First-principles data

W2S3Se in R3m, no. 160, under biaxial strain of -1.2% in the (0001) plane by DD-r2SCANH+SOC -> computed direct band gap 2.078 eV
Zn3Se2Te in I-4m2, no. 119 by MN15-L -> directional harmonic mean hole mass ⟨1/mh*⟩⁻¹ 0.283 m0, median photon energy hν for optical transitions 5.455 eV
RbRuO3 in P21/c, no. 14 by r²SCAN (remark: not the ground state; doubtful: it includes the strain energy of another functional's geometry) -> formation energy from the elements -1.39 eV atom⁻¹
Zr5CdPb3 in P63/mcm, no. 193, under biaxial strain of -0.5% in the (0001) plane by mTASK -> density of states within about 0.4 eV of the Fermi energy 0.653 states/eV per atom
Mg2SnS2Te in P3m1 by HSE06 (remark: doubtful: it includes the strain energy of another functional's geometry) -> formation energy from the elements -0.93 eV atom⁻¹
RbCrSe2O8 in P-3, no. 147 by HSE06 -> computed Eg 4.79 eV
Zn3N2 in Fmmm, no. 69 by PBEsol (remark: doubtful: it relaxed to a cell whose proportions differ from the given one's by over 8%) -> bulk elastic modulus 135 GPa
CdSc2S4 in R-3m by vdW-DF-C09 -> electron band mass 0.83 m0
Zr5Ni4Al in P4/m, no. 83, [110] axis strained uniaxially by +1.6% by LDA (VWN) -> computed Eg 0.00 eV
GaAl2P3 in Cc, -1% uniaxial strain along [100] by HSE06 -> volume 20.3 Å^3/atom
Pb2GeSiP4 in I-4, no. 82 by SCAN+rVV10 (remark: doubtful: the gap is so narrow that the bands may be crossed or inverted) -> computed Eg 0.12 eV
C4H11NO2 in P21/c by r2SCAN-L -> directional harmonic mean hole mass ⟨1/mh*⟩⁻¹ 1.800 m0
LaGa2 in P6/mmm, no. 191, +2% strain along the [1-100] axis, no transverse cell relaxation by PET-OMat-S (machine-learned potential) -> energy difference ΔE with respect to the unstrained lattice 3.917 meV per atom, σ_uniaxial (tensile > 0) 2.589 GPa
C2H5N11O2 in P-1 by MS1 -> computed Eg 2.34 eV
Ta2MnCuPt12 in I4/mmm, no. 139, under biaxial strain of -0.5% in the (001) plane by PBEsol -> unit-cell parameter a 5.517 Å, cell length c 15.58 Å, density 19.75 g/cm3, ⟨dNN⟩ 2.741 Å, min. Cu–1NN distance 2.759 Å, maximum first-shell bond length around copper 2.759 Å
Ge5S2SeTe2 in C2/m, no. 12 by r²SCAN (remark: doubtful: the gap is so narrow that the bands may be inverted) -> directional harmonic mean hole mass ⟨1/mh*⟩⁻¹ 0.028 m0
Mg2Hg3S4Se in Imm2 by MACE-MPA-0 (machine-learned potential) -> formation energy from the elements -0.63 eV atom⁻¹
C2As2F12N2Te4 in P21/c, no. 14 by r2SCAN+D3(BJ) -> computed Eg 1.70 eV
TiNi2Al in P4/mmm, no. 123 by r²SCAN -> formation energy from the elements -0.52 eV atom⁻¹
ZrSe3 in P21/m, no. 11, [001] axis strained uniaxially by +0.8% by rev-vdW-DF2 -> energy difference ΔE with respect to the unstrained lattice 0.155 meV per atom, σ_uniaxial (tensile > 0) 0.320 GPa
Fe3Pt2Ni5 in P4/mmm, no. 123 by LDA+SOC -> density of states within about 0.2 eV of the Fermi energy 1.179 states/eV per atom, largest single-site spin moment (m_max) 2.582 μB, largest magnitude of the atomic orbital moment μL 0.064 μB
NiAs-type AlAs in P63/mmc, no. 194, under biaxial strain of +1% in the (0001) plane by LDA -> density of states within about 0.2 eV of the Fermi energy 0.186 states/eV per atom, ⟨vF⟩ 7.146 10⁵ m/s, energy difference ΔE with respect to the unstrained lattice 1.276 meV per atom, ⟨σ∥⟩ (tension positive) 1.284 GPa
CsKI2O6 in Pm, no. 6, under biaxial strain of +1.5% in the (001) plane by PBEsol -> electron band mass 0.58 m0
LaSc2Si4 in Immm, no. 71, under biaxial strain of -1.5% in the (001) plane, other dimensions fixed by r²SCAN -> density of states within about 0.2 eV of the Fermi energy 0.403 states/eV per atom, energy difference ΔE with respect to the unstrained lattice 7.094 meV per atom, ⟨σ∥⟩ (tension positive) -3.898 GPa
HfTiNbSn in P4mm, no. 99, under biaxial strain of +1.6% in the (001) plane by PET-OMAD-S (machine-learned potential) -> energy difference ΔE with respect to the unstrained lattice 5.566 meV per atom, ⟨σ∥⟩ (tension positive) 2.913 GPa
Cs2FeBrF6 in I4/mmm, no. 139, NM calculation by r²SCAN -> computed Eg 0.00 eV
C16H11ClO in P1, no. 1, [010] axis strained uniaxially by +2.25% by r2SCAN+rVV10 -> volume 9.9 Å^3/atom [measured: unstrained C16H11ClO (P1): volume 10.22 Å³/atom (100 K, diffraction)]
C6Al2Cl10N2S4 in P-1, no. 2 by LDA -> directional harmonic mean hole mass ⟨1/mh*⟩⁻¹ 2.530 m0
CdHg3Mg4S2Se6 in Cm, no. 8, [010] axis strained uniaxially by -2% by HSE06 -> computed direct band gap 1.161 eV, energy difference ΔE with respect to the unstrained lattice 1.724 meV per atom, σ_uniaxial (tensile > 0) -0.980 GPa
PtPd4Ag3Au in Imm2, no. 44 by PBEsol -> volume 15.4 Å^3/atom
TiB2 in R-3m by SCAN -> density of states within about 0.2 eV of the Fermi energy 0.330 states/eV per atom
CdCr2GeO6 in R3, no. 146 by r²SCAN -> formation energy from the elements -1.97 eV atom⁻¹